Calculations on CSi7 (Amm2) ((100) biaxial strain, ε = -1.2%) with GFN1-xTB (tight binding) yield a volume of 18.8 Å³ per atom. With PET-MAD-S 1.6+D3(BJ) (machine-learned potential), we obtain for Y4As2Se3 (P-6m2) a volume of 27.6 Å³ per atom. Calculations on SiC (P-6m2) with optB86b-vdW yield a volume of 9.1 Å³ per atom. Measurements on SiC (27-layer polytype, R3m) find a volume of 10.34 Å³/atom (diffraction). With PW91, we obtain for Li2In3Sn2Pb (Pmmm) (-0.75% biaxial strain in the (001) plane) a density of states at the Fermi level of 0.473 states/eV per atom and a mean in-plane stress, positive in tension of -0.196 GPa. Calculations on In6Ga2Te7S (Amm2) (-1% uniaxial strain along [100]) with PET-OMat-S (machine-learned potential) yield a volume of 31.6 Å³ per atom. With DFT (PBE), we obtain for Ag2Nb2O3Se3 (R3) (at 4 GPa) a lattice constant a of 6.225 Å, a lattice constant c of 15.45 Å, a density of 6.596 g/cm³, a mean distance to the nearest neighbour of 2.246 Å, a shortest distance from Nb to its first shell of neighbours of 1.943 Å and a longest distance from Nb to its first shell of neighbours of 1.949 Å. Calculations on a sheet of MnBi2Te4 with DFT (PBEsol) yield a largest spin moment on one atom of 4.158 μB. Calculations on Li3Pb (Fm-3m) with DFT (PBE) (remark: without LO-TO splitting) yield a highest zone-center phonon of 335 cm⁻¹.